Computed values

TcIn<sub>30</sub>TlO<sub>32</sub> [P4mm] was studied in r²SCAN, where its average volume per atom equals 18.3 Å3/atom. LiCdBeGaO4 [Pc] was studied in r²SCAN, where its average volume per atom equals 10.7 Å3/atom. CaLa3Ni4 [P3m1] was studied in r²SCAN, where its average volume per atom equals 26.0 Å3/atom. Cs2CuVS4 [Fddd] was studied in r2SCAN+rVV10, where its average volume per atom equals 28.6 Å3/atom. Within r2SCAN+rVV10, Y<sub>4</sub>As<sub>2</sub>S<sub>3</sub> [P-3m1] is found to have an average volume per atom of 25.1 Å3/atom. Fe6Ge2B [P-62m] was studied in r²SCAN, where its average volume per atom equals 11.4 Å3/atom. CsBa11Th4Au24Zn8 [P6/mmm] was studied in r²SCAN, where its average volume per atom equals 27.1 Å3/atom. Within r²SCAN, Re<sub>2</sub>Ta<sub>3</sub> [I4/mmm] is found to have an average volume per atom of 16.5 Å3/atom. Within r²SCAN, Mo<sub>3</sub>NbB<sub>4</sub> [Cm] is found to have an average volume per atom of 10.6 Å3/atom. Sc<sub>4</sub>Sr<sub>3</sub>O<sub>9</sub> [R3] was studied in HSE, where its average volume per atom equals 13.7 Å3/atom. Within r²SCAN, Ga<sub>3</sub>CdY<sub>2</sub>Ge [Cmcm] is found to have an average volume per atom of 21.0 Å3/atom. Within r²SCAN, Dy3InSe6 [Pnnm] is found to have an average volume per atom of 24.3 Å3/atom. Within r²SCAN, TiMnCu<sub>6</sub>Sb<sub>6</sub>F<sub>42</sub> [R-3] is found to have an average volume per atom of 14.6 Å3/atom. Within r²SCAN, NbNi4As2 [P42/mnm] is found to have an average volume per atom of 12.7 Å3/atom. Within r2SCAN+rVV10, B<sub>5</sub>As<sub>3</sub>S<sub>3</sub> [Pna2<sub>1</sub>] is found to have an average volume per atom of 13.9 Å3/atom. Within r²SCAN, barium metaniobate (BaNb<sub>2</sub>O<sub>6</sub>) [P4] is found to have an average volume per atom of 14.1 Å3/atom. Experimentally, BaNb2O6 (P21/c) has a volume of 13.86 Å³/atom (diffraction).